First-principles data

Compound & Space group & System & Method & Remark & Result & lab value \\
\hline
Na₃AgO & Pm-3m & - & MACE-MPA-0 (machine-learned potential) & - & B0 32 GPa & - \\
ZnS & P6₃mc & -0.8% biaxial strain in the (0001) plane & Stillinger-Weber (force field) & - & energy relative to the unstrained structure 0.885 meV atom⁻¹; ⟨σ∥⟩ (tension positive) -0.940 GPa & - \\
GaBiO₄ & P3₁21 & - & SevenNet-l3i5 (machine-learned potential) & - & elastic modulus C44 5.85 GPa; Poisson's ratio νH in the Hill approximation 0.375; polycrystalline longitudinal elastic wave velocity vl 2.001 km/s; transverse elastic wave velocity in the polycrystal 0.896 km/s; elastic Debye temperature θD 116.8 K & - \\
Co₂CuAl₃ & C2/m & -3.6% biaxial strain in the (001) plane & DFT (PBE) & - & d_max from Al to its first coordination shell 2.699 Å; strain component in the direction normal to (001) 3.169 % & - \\
monoclinic Li₂MnO₃ & - & +3% biaxial strain in the (001) plane & MACE-MPA-0 (machine-learned potential) & - & energy relative to the unstrained structure 15.76 meV atom⁻¹; ⟨σ∥⟩ (tension positive) 9.116 GPa & - \\
Zn₃Sb₂ & Pn-3m & - & r2SCAN meta-GGA & - & volume 24.8 Å^3/atom & - \\
Zn4SSe2Te & I-4 & +2.25% uniaxial strain along [100] & DFT (PBE) & - & energy relative to the unstrained structure 1.737 meV atom⁻¹; uniaxial stress σ (positive in tension) 1.098 GPa & - \\
AuO₂ & Cmcm & +3% biaxial strain in the (001) plane, other dimensions held & PBE+D3(BJ) & doubtful & average distance from each atom to its closest neighbor 2.035 Å; shortest Au nearest-neighbour distance 2.034 Å; d_max from Au to its first coordination shell 2.036 Å & - \\
benitoite (BaTiSi₃O₉) & - & +1% biaxial strain in the (10-10) plane & PET-OMat-S (machine-learned potential) & - & energy relative to the unstrained structure 1.788 meV atom⁻¹; ⟨σ∥⟩ (tension positive) 2.055 GPa & - \\
Ta₄WTiC₆ & C2/m & -2.4% biaxial strain in the (100) plane & DFT (PBE) & - & volume 10.6 Å^3/atom & - \\
Si2AsP & - & sheet & DFT (PBE) & doubtful & ionisation energy 5.74 eV & - \\
Fe3C & Pnma & - & DFT-LDA & doubtful & magnetic moment per atom 1.00 Bohr magnetons per atom & saturation moment per atom 1.2 μB (cementite, 291 K, average per Fe atom at 18 C) \\
MnVSb₂ & P-3m1 & - & DFT (PBEsol) & - & mean density of states in a window of roughly ±0.2 eV centred on EF 0.884 states/eV per atom; average vF 2.216 10⁵ m/s; spin polarization around the Fermi energy 29.54 %; largest local spin magnetic moment μ_spin 2.913 μB & - \\
InS & C2/m & - & DFT-LDA & - & theoretical minimum direct band gap 1.356 eV & InS (β, orthorhombic): smallest direct gap 2.58 eV \\
Ti₃Ni₃SiGe₂ & P-62m & - & PET-OMat-S (machine-learned potential) & - & isotropic shear modulus μ (Hill approximation) 77.27 GPa; E_VRH 199.3 GPa; elastic modulus C11 246.8 GPa; elastic modulus C12 102.2 GPa; elastic modulus C13 126.9 GPa; elastic modulus C33 216.8 GPa & - \\
Ga₈P₇As & F-43m & +2.25% biaxial strain in the (111) plane & DFT-LDA & - & theoretical band-gap energy 0.75 eV & - \\
gamma′-Ni₃Al & Pm-3m & - & DFT (PBE) & - & mean density of states in a window of roughly ±0.2 eV centred on EF 0.873 states/eV per atom; average vF 2.405 10⁵ m/s; spin polarization around the Fermi energy -46.28 %; isotropic shear modulus μ (Hill approximation) 85.65 GPa; E_VRH 221.8 GPa; elastic modulus C11 241.9 GPa & shear modulus 77 GPa (γ', polycrystalline average), Young's modulus 200 GPa, C11 230 GPa \\
Cd₂SnS₂Te & Imm2 & - & AM05 & - & mean density of states in a window of roughly ±0.2 eV centred on EF 0.168 states/eV per atom & - \\
Hf₃ZrO₈ & P-4m2 & +2.4% biaxial strain in the (001) plane & PET-OMAD-S (machine-learned potential) & - & volume 11.3 Å^3/atom & - \\
RuSe₂ & P6₃/mmc & - & PBE+D3(BJ) & - & volume 19.6 Å^3/atom & RuSe2 (Pa-3): volume 17.41 Å³/atom (diffraction) \\
Al₂AsSb & P-4m2 & -3% uniaxial strain along [100], other dimensions held & r2SCAN meta-GGA & - & mh* (harmonic average over directions) 0.227 m_e; energy relative to the unstrained structure 9.221 meV atom⁻¹; uniaxial stress σ (positive in tension) -3.874 GPa & - \\
In₃GaN₄ & Pm & +3% uniaxial strain along [010] & DFT (PBEsol) & - & volume 14.5 Å^3/atom & - \\
Ga₈P₃As₅ & R3m & - & DFT (PBEsol) & - & mh* (harmonic average over directions) 0.140 m_e & - \\
InPS₄ & I-4 & +1.5% biaxial strain in the (100) plane & r2SCAN meta-GGA & - & softest optical mode frequency at q = 0 (negative if unstable) 80.03 cm⁻¹; direction-averaged optical dielectric constant 5.036; polarization-averaged long-wavelength refractive index 2.244 & unstrained InPS4 (I-4): refractive index 2.4253 (at 508.6 nm, in the basal plane) \\